Zr2MoPd (P4/mmm), on the lattice of Ta2MoPd | DFT-PBEsol (remark: without LO-TO splitting) | highest zone-center phonon: 271 cm⁻¹
Au$_{2}$AgZn (P4/mmm), external pressure of 8 GPa | PET-OMAD-S (machine-learned potential) (remark: without LO-TO splitting) | highest zone-center phonon: 204 cm⁻¹
La$_{2}$ZnSi (Amm2) | PET-OMAD-S (machine-learned potential) (remark: without LO-TO splitting) | highest zone-center phonon: 234 cm⁻¹
InSn7 (I-42m) | DFT-PBEsol (remark: without LO-TO splitting) | highest zone-center phonon: 141 cm⁻¹
SrZrO3 (R3c) | DFT-PBEsol (remark: without LO-TO splitting) | highest zone-center phonon: 790 cm⁻¹
ZrS$_{2}$ (R$\bar{3}$m), ε$_{biax}$ = +0.5% in the (0001) plane | rVV10 (remark: without LO-TO splitting) | highest zone-center phonon: 328 cm⁻¹; vs lab value: unstrained ZrS2 (P-3m1): highest zone-centre phonon 335 cm⁻¹ (Raman at room temperature)
In$_{2}$Al$_{3}$As$_{2}$Sb$_{3}$ (Imm2) | DFT-PBEsol (remark: without LO-TO splitting) | highest zone-center phonon: 336 cm⁻¹
Mg$_{2}$LaZnP$_{3}$ (P6$_{3}$/mmc) | DFT-r2SCAN (remark: without LO-TO splitting) | highest zone-center phonon: 423 cm⁻¹
Hf2VMo2 (R-3m) | PET-OMAD-S (machine-learned potential) (remark: without LO-TO splitting) | highest zone-center phonon: 223 cm⁻¹
Al4NAs3 (Amm2) | PET-OMAD-S (machine-learned potential) (remark: without LO-TO splitting) | highest zone-center phonon: 543 cm⁻¹
LuH2Cl (R-3m) | optPBE-vdW (remark: without LO-TO splitting) | highest zone-center phonon: 1338 cm⁻¹
NbAl (Fd$\bar{3}$m) | DFT-r2SCAN (remark: without LO-TO splitting) | highest zone-center phonon: 311 cm⁻¹
SrNiSi (P4/nmm), +1% biaxial strain in (001), no Poisson relaxation | DFT-HSE06 (remark: without LO-TO splitting) | highest zone-center phonon: 348 cm⁻¹
NaRbO$_{2}$ (Imm2) | MACE-MPA-0 (machine-learned potential) (remark: without LO-TO splitting) | highest zone-center phonon: 805 cm⁻¹
HgZnSSe (R3m), -1.5% biaxial strain in (0001), no Poisson relaxation | DFT-r2SCAN (remark: without LO-TO splitting) | highest zone-center phonon: 305 cm⁻¹
Cs$_{2}$MgPbS$_{4}$ (I$\bar{4}$2m) | DFT-PBEsol (remark: without LO-TO splitting) | highest zone-center phonon: 325 cm⁻¹
ringwoodite (Mg$_{2}$SiO$_{4}$), ε$_{biax}$ = +1% in the (110) plane | DFT-r2SCAN (remark: without LO-TO splitting) | highest zone-center phonon: 821 cm⁻¹; vs lab value: unstrained Mg2SiO4 (Fd-3m): highest zone-centre phonon 834 cm⁻¹ (Raman)
HfMoPt$_{4}$ (Pmmm) | PET-OMat-S (machine-learned potential) (remark: without LO-TO splitting) | highest zone-center phonon: 183 cm⁻¹
Co$_{4}$Al$_{3}$Sn (P4/mmm), cell parameters taken from Co$_{4}$Al$_{3}$Ge | DFT-PBEsol (remark: without LO-TO splitting) | highest zone-center phonon: 445 cm⁻¹
NiGeF$_{6}$ (R$\bar{3}$) | DFT-r2SCAN (remark: without LO-TO splitting) | highest zone-center phonon: 659 cm⁻¹
hexagonal GeSb$_{4}$Te$_{7}$, [1$\bar{1}$00] axis strained by +2.4%, remaining dimensions unchanged | r²SCAN+rVV10 (remark: without LO-TO splitting) | highest zone-center phonon: 170 cm⁻¹
RbKSb2S4 (C2) | DFT-PBEsol (remark: without LO-TO splitting) | highest zone-center phonon: 327 cm⁻¹
KAg$_{2}$SbCl$_{6}$ (R$\bar{3}$) | DFT-r2SCAN (remark: without LO-TO splitting) | highest zone-center phonon: 246 cm⁻¹
La$_{2}$PdCu (Amm2) | DFT-r2SCAN (remark: without LO-TO splitting) | highest zone-center phonon: 121 cm⁻¹
Cs5AuI4 (I4/mmm) | DFT-PBEsol (remark: without LO-TO splitting) | highest zone-center phonon: 75 cm⁻¹
Y$_{2}$In$_{2}$GaN$_{5}$ (R$\bar{3}$m), ε$_{biax}$ = -1.5% in the (10$\bar{1}$0) plane | CHGNet 0.3.0 (machine-learned potential) (remark: without LO-TO splitting) | highest zone-center phonon: 539 cm⁻¹
Hg$_{4}$Se$_{3}$Te (P3m1) | DFT-r2SCAN (remark: without LO-TO splitting) | highest zone-center phonon: 172 cm⁻¹
LaPtAs (I41md), -1.5% biaxial strain in the (110) plane | DFT-r2SCAN (remark: without LO-TO splitting) | highest zone-center phonon: 239 cm⁻¹
SrCaO$_{2}$ (R$\bar{3}$m) | rigid-ion Morse (force field) (remark: without LO-TO splitting) | highest zone-center phonon: 509 cm⁻¹
LiGaTe$_{2}$ (P3m1) | rVV10 (remark: without LO-TO splitting) | highest zone-center phonon: 420 cm⁻¹; vs lab value: LiGaTe2 (I-42d): highest zone-centre phonon 340 cm⁻¹ (Raman and infrared spectra)
FePd2Cu (P4/mmm), +1.5% uniaxial strain along [001] | EAM (force field) (remark: without LO-TO splitting) | highest zone-center phonon: 242 cm⁻¹
Ti$_{2}$As (P4/nmm), cell parameters taken from Sc$_{2}$As | DFT-r2SCAN (remark: without LO-TO splitting) | highest zone-center phonon: 269 cm⁻¹